[DFT-LDA] Cs2SnClBr5 in I4mm: calculated electronic band gap = 1.0 eV
[DD-r2SCANH] Ba2GaSbO6 in Fm-3m: calculated electronic band gap = 3.1 eV
[r2SCAN+D4] AuS2I in C2221 (remark: doubtful): ε(0) = 11
[HSE12] Sc2O in Fddd: calculated electronic band gap = 0.0 eV
[r2SCAN+SOC] MnTeF in P3m1 (remark: not the ground state): total magnetic moment per atom = 1.5 μB/atom
[r2SCAN+D3(BJ)] beta-TiBr3 in P63/mcm, at 2 GPa: change in cell volume = -8.911 %
[DFT-LDA] AuIn2 in Fm-3m, biaxially strained by +1% in the (110) plane, cell otherwise fixed: DOS near EF (about ±0.2 eV) = 0.339 states/eV per atom, Fermi-surface average of vF = 11.90 10⁵ m/s, E(ε) − E(0) = 2.385 meV/atom, mean in-plane stress σ∥ (positive = tensile) = 1.680 GPa
[HSE06 hybrid DFT] NbNi2Si2 in I4/mmm: lowest q = 0 optical phonon frequency ν_opt (minus sign if imaginary) = 162.1 cm-1
[r2SCAN meta-GGA] HfPd in Cmcm: EPC constant λ = 0.454, electronic mean free path ℓ at 300 K = 5.699 nm
[SevenNet-l3i5 (machine-learned potential)] Sc2CrN3 in I4/mmm (remark: not the ground state): E_f = -1.4 eV/atom
[HSE06 hybrid DFT] AlGa3Se6 in Cm: E_f = -0.8 eV/atom
[r2SCAN+SOC] CrS2 in Pa-3: calculated electronic band gap = 0.0 eV
[r2SCAN meta-GGA] LiNbO3-type MgTiO3 in R3c: cell length a = 5.069 Å, lattice parameter c = 13.74 Å, mass per unit volume = 3.916 g/cc, avg. NN distance rNN = 1.888 Å [experiment: a = 5.077, c = 13.716 Å (LiNbO3-type, quenched from 21 GPa and 1600 °C, measured at ambient pressure, powder X-ray diffraction); MgTiO3 (rhombohedral, R-3): density 3.84 g/cm³]
[SevenNet-0 (machine-learned potential)] Na2SnCl4F2 in C2/m: highest Γ-point phonon frequency of the simulation cell = 407.8 cm-1
[LDA (VWN)] MgCl2 in P63mc: calculated smallest direct gap = 5.225 eV [experiment: MgCl2 (R-3m): band gap 9.2 eV]
[GGA-PBEsol] Zr2Ga in I4/mcm: E_f = -0.5 eV/atom [experiment: formation enthalpy -160 kJ/mol (give or take 0.022, by direct synthesis calorimetry)]
[rVV10] Se2PtS6 in C2/m: atomic volume = 22 Å3/atom
[GGA-PBEsol] La2MgScNi4Ga4 in C2/m: B0 = 93 GPa
[HSE06+D3] BaSeSO6 in R3: atomic volume = 23 Å3/atom
[MACE-MPA-0 (machine-learned potential)] Sc4GeSe2Te in P2/m: B0 = 64 GPa
[rMS-RPBEl] L10 AuCu, +2% uniaxial deformation along [100]: DOS near EF (about ±0.2 eV) = 0.275 states/eV per atom, Fermi-surface average of vF = 9.953 10⁵ m/s, tension-positive uniaxial stress = 1.335 GPa
[SCAN] Hf2AlN3 in Immm: DOS near EF (about ±0.2 eV) = 0.219 states/eV per atom
[rVV10] Al2Te3 in R-3m (remark: without LO-TO splitting): maximum zone-center phonon frequency (no LO-TO splitting) = 292 cm-1
[r2SCAN+D3(BJ)] CdCl2 in P-3m1: lowest q = 0 optical phonon frequency ν_opt (minus sign if imaginary) = 139.7 cm-1, κl,avg (300 K) = 2.642 W/(m·K), κL (⊥ c, 300 K) = 3.522 W/(m·K), orientation-averaged phonon thermal conductivity at 300 K for isotopically pure material = 2.663 W/(m·K)
[HSEsol] Mg2Pd3Sb in P-3m1, -2.4% isotropic strain within the (0001) plane: atomic volume = 16 Å3/atom
[GGA-PBEsol] MoVP in P-62m, keeping the NbVP lattice: avg. NN distance rNN = 2.462 Å, mean Mo-site bond distance (CN = 11) = 2.716 Å
[GGA-PBEsol] HfNiCu in I4mm: θD from the mean sound velocity = 321.9 K
[HSE06 hybrid DFT] Mo5Pt in Cmmm, keeping the V5Pt lattice: lowest q = 0 optical phonon frequency ν_opt (minus sign if imaginary) = -107.8 cm-1
[HSE06 hybrid DFT] Pb4SnSTe4 in R-3m, +1% isotropic strain within the (10-10) plane: calculated smallest direct gap = 0.821 eV, E(ε) − E(0) = 1.462 meV/atom, mean in-plane stress σ∥ (positive = tensile) = 0.726 GPa
[SCAN+rVV10] HfSe2 in R-3m, -1.5% isotropic strain within the (0001) plane: calculated smallest direct gap = 1.642 eV [experiment: unstrained HfSe2 (1T, P-3m1): smallest direct gap 2.02 eV (reflectivity)]
[MS0] RbSiH2 in C2, +1% isotropic strain within the (100) plane: E(ε) − E(0) = 0.240 meV/atom, mean in-plane stress σ∥ (positive = tensile) = 0.197 GPa
[HSE06 hybrid DFT] MoHgInF6 in P312 (remark: doubtful: two programs disagree under PBEsol): lowest q = 0 optical phonon frequency ν_opt (minus sign if imaginary) = -111.1 cm-1